DFT results

tetragonal Ni2ScZn in No. 123 by PBEsol → volume 13.3 Å³ per atom
rhombohedral Bi2GeTe4 in No. 166, -3.6% uniaxial strain along [11-20] by rVV10 → volume 33.5 Å³ per atom [measured: unstrained Bi2GeTe4 (R-3m): volume 29.61 Å³/atom (diffraction)]